{"formula": "SrAg2SiS4", "sg": "I222, orthorhombic", "case": "using the BaAg2SiS4 cell parameters", "xc": "PBEsol", "remark": "doubtful", "direction-averaged optical dielectric constant": 6.589, "long-wavelength index of refraction (isotropic average)": 2.567}
{"formula": "TiS2", "sg": "Pbcn", "xc": "LDA", "volume per atom [Å^3/atom]": 18, "experiment": "TiS2 (C2/m): volume = 39.12 Å³/atom (diffraction)"}
{"formula": "MgAg2SbS4", "sg": "I-42m, tetragonal", "xc": "vdW-DF3-opt1", "volume per atom [Å^3/atom]": 24}
{"formula": "Na2GeN2", "sg": "I4/mmm, tetragonal", "case": "(100) biaxial strain, ε = +0.75%", "xc": "HSE06", "lowest Γ-point phonon frequency excluding acoustic modes (imaginary reported as negative) [cm⁻¹]": 98.24}